DFT results

* cubic LiTiPtIn [F-43m]: RPA@r²SCAN E_form -0.71 eV atom⁻¹
* tetragonal Mn₂FeCoAl₈ [I4/mmm]: MS0 density of states within about 0.4 eV of the Fermi energy 0.281 states/eV per atom, near-EF spin polarization -9.92 %, largest atomic spin magnetic moment 0.979 μ_B
* cubic TiNb₂Mo [Fm-3m]: DFT-HSE06 density of states within about 0.2 eV of the Fermi energy 1.224 states/eV per atom, Fermi-surface average of vF 5.604 10⁵ m/s
* tetragonal MnPtNi₂N [P4/mmm]: DFT-PBEsol mean atomic volume 10.8 A^3/atom
* hexagonal MgCuP [P6₃mc]: DFT-PBEsol (remark: without LO-TO splitting) highest phonon wavenumber at q = 0 (without LO–TO splitting) 323 cm⁻¹
* orthorhombic Sn₆TeSe₃ [Amm2]: r²SCAN+rVV10 density of states within about 0.2 eV of the Fermi energy 0.357 states/eV per atom
* Co3N [P6322], -2.25% biaxial strain in the (11-20) plane: DFT-r2SCAN density of states within about 0.2 eV of the Fermi energy 0.913 states/eV per atom, near-EF spin polarization -62.89 %, largest atomic spin magnetic moment 1.282 μ_B
* monoclinic Cs₃RbAu₂P₂ [Pm], -1.5% equibiaxial strain in (001): DFT-PBEsol E(ε) − E(0) 0.859 meV per atom, ⟨σ∥⟩ (tension positive) -0.282 GPa
* 10H-SiC [P3m1], at 8 GPa: DFT-PBEsol (remark: without LO-TO splitting) highest phonon wavenumber at q = 0 (without LO–TO splitting) 977 cm⁻¹ [experiment: SiC (3-layer polytype, F-43m) at ambient pressure: highest zone-centre phonon 795 cm⁻¹ (Raman)]
* Ag3Zn [I4/mmm]: PET-OMat-S (machine-learned potential) lowest optical phonon frequency at Γ (imaginary shown as negative) 80.86 cm⁻¹
* tetragonal Ba₂SeH₂ [I4/mmm], -0.5% equibiaxial strain in (100): DFT-HSE06 lowest optical phonon frequency at Γ (imaginary shown as negative) 71.83 cm⁻¹
* Cu3ZnGa2 [P4/mmm]: HSE12s mean atomic volume 13.6 A^3/atom
* LuCoIrGe2 [I-4m2], -0.75% biaxial strain in the (001) plane: PBEsol+DMFT maximum PM-phase persistent d-shell moment 0.118 μ_B, maximum instantaneous local moment of a d shell 1.398 μ_B, quasiparticle mass enhancement factor m*/mb 1.155
* orthorhombic TaVAu₆ [Cmmm]: BEEF-vdW mean atomic volume 18.0 A^3/atom
* monoclinic Ta₂NbCN₂ [Pm]: DFT-r2SCAN E_form -1.03 eV atom⁻¹
* tetragonal Au₃P₂ [P-4m2]: HSEsol density of states within about 0.2 eV of the Fermi energy 0.320 states/eV per atom
* MAX-phase Nb₂GaC: MACE-MPA-0 (machine-learned potential) (remark: without LO-TO splitting) highest phonon wavenumber at q = 0 (without LO–TO splitting) 509 cm⁻¹
* orthorhombic GaB₄As₄Sb [Imm2]: DFT-r2SCAN crystallographic density Dx 5.477 g cm⁻³, average nearest-neighbor distance 2.157 angstrom, a-axis lattice constant 3.553 angstrom, unit cell dimension b 3.558 angstrom, c 25.64 angstrom, first-shell ⟨d⟩ at the As site 2.123 angstrom
* rhombohedral In₂Te [R-3m]: DFT-HSE06 mean atomic volume 32.1 A^3/atom
* monoclinic Rb₄Pd₂AsP₃ [Pm]: DFT-r2SCAN average distance from P to its 3 nearest neighbors 2.337 angstrom, average distance from As to its 3 nearest neighbors 2.459 angstrom
* c-BAs, under uniaxial strain of +3% in the [001] direction: DFT (LDA) E(ε) − E(0) 9.413 meV per atom, uniaxial normal stress (compression negative) 7.792 GPa
* orthorhombic HfZrCo₂Zn [Imm2], under uniaxial strain of +2.25% in the [010] direction: HSE12s density of states within about 0.2 eV of the Fermi energy 0.586 states/eV per atom, E(ε) − E(0) 4.729 meV per atom, uniaxial normal stress (compression negative) 4.288 GPa
* monoclinic InGaAl₄N₃P₃ [Cm], under uniaxial strain of +1.5% in the [100] direction: DFT-PBEsol (remark: without LO-TO splitting) highest phonon wavenumber at q = 0 (without LO–TO splitting) 687 cm⁻¹
* trigonal Be₂CdZn₃Se₆ [P3m1]: PET-OMat-S (machine-learned potential) (remark: without LO-TO splitting) highest phonon wavenumber at q = 0 (without LO–TO splitting) 521 cm⁻¹